BEEF-vdW gives Pd2CuSn4 in R-3m (at 1 GPa) a mean atomic volume of 21.9 A^3/atom.
PBEsol predicts that ordered SrSe₀.₈Te₀.₂ in Immm (ε_[001] = +3.6%, uniaxial) has a mean atomic volume of 31.5 A^3/atom.
rigid-ion Morse (force field) gives Sc₂SiGeO₇ in Cm a mean atomic volume of 12.1 A^3/atom.
r2SCAN gives MgHgZn₂S₄ in R3m (+1.2% (0001) biaxial strain) a mean atomic volume of 22.2 A^3/atom.
rev-vdW-DF2 gives Ca₃Y in Pm3̄m a mean atomic volume of 37.9 A^3/atom.
r2SCAN+D3(BJ) gives Zr2PtS4Se2 in C2/m a mean atomic volume of 22.5 A^3/atom.
PBEsol+D3 gives BiSeCl (bismuth selenochloride) in P3m1 (remark: doubtful: it relaxed to a cell whose proportions differ from the given one's by over 8%) a mean atomic volume of 28.1 A^3/atom.
r2SCAN gives Cd₂Cu₅O₇ in R3m a mean atomic volume of 12.4 A^3/atom.
PET-OMAD-S (machine-learned potential) predicts that ZnInCd₃ in Cm has a mean atomic volume of 22.2 A^3/atom.
PBEsol gives Nb₃As in Pm3̄n a mean atomic volume of 16.4 A^3/atom. In experiments on Nb3As (P42/n), the volume is 17.22 Å³/atom (diffraction).
vdW-DF gives TiAgF₆ in P1̄ a mean atomic volume of 14.6 A^3/atom. In the lab, it shows a volume of 14.10 Å³/atom (diffraction).
r2SCAN gives MoAs2 in C2/m (+1.5% uniaxial strain along [001]) a mean atomic volume of 17.1 A^3/atom. In experiments on unstrained MoAs2 (C2), the volume is 16.77 Å³/atom (diffraction).
PET-OMat-S (machine-learned potential) predicts that Fe₂Pd in Fd3̄m has a mean atomic volume of 12.9 A^3/atom.
r2SCAN+D4 predicts that Ga₃AlP₂As₂ in R3m has a mean atomic volume of 21.3 A^3/atom.
PBEsol predicts that CdSnAsSb in Cm has a mean atomic volume of 30.9 A^3/atom.
WC predicts that VFeSb in F-43m (+0.5% uniaxial strain along [001]) has a mean atomic volume of 15.7 A^3/atom.
r2SCAN predicts that Cs4CuAg3Po4 in I-42m has a mean atomic volume of 37.6 A^3/atom.
BEEF-vdW gives AlB₄N₅ in I4̄ a mean atomic volume of 6.8 A^3/atom.
r2SCAN gives Zn₂SnGeN₄ in I4̄ a mean atomic volume of 12.4 A^3/atom.
PET-OMAD-S (machine-learned potential) gives PbSi₅ in C2/m a mean atomic volume of 22.7 A^3/atom.
PET-OMat-S+D3(BJ) (machine-learned potential) predicts that MgZn3Se2Te2 in P3m1 (at 4 GPa) has a mean atomic volume of 24.7 A^3/atom.
r2SCAN gives BaSr₄N₂S₂ in C2/m a mean atomic volume of 26.1 A^3/atom.
PET-OMat-S (machine-learned potential) gives ZrNbAs₂ in P6̄m2 a mean atomic volume of 19.5 A^3/atom.
r2SCAN predicts that HgZn₅S₄Se₂ in P3m1 has a mean atomic volume of 21.6 A^3/atom.
r2SCAN predicts that HfTi2C3 in P-3m1 (at 10 GPa) has a mean atomic volume of 12.5 A^3/atom.
PET-OMAD-S (machine-learned potential) gives HfZrTa₂Ge₂ in I4mm a mean atomic volume of 18.1 A^3/atom.
r2SCAN+D3(BJ) gives As5P3 in P1 a mean atomic volume of 21.9 A^3/atom.
PBEsol predicts that PbSiC in Imm2 has a mean atomic volume of 18.6 A^3/atom.
PET-MAD-S 1.6 (machine-learned potential) gives Cs₂RbWF₆ in Fm3̄m a mean atomic volume of 20.5 A^3/atom.
PET-OMat-S (machine-learned potential) gives Cu₃Al in I4/mmm a mean atomic volume of 12.4 A^3/atom.
r2SCAN gives Lu₃NbO₇ in Cmcm a mean atomic volume of 12.5 A^3/atom.
SevenNet-l3i5+D3(BJ) (machine-learned potential) predicts that Cd₂GeO₄ (cadmium orthogermanate) in C2/m has a mean atomic volume of 12.0 A^3/atom. In experiments on Cd2GeO4 (Pnma), the volume is 13.54 Å³/atom (diffraction).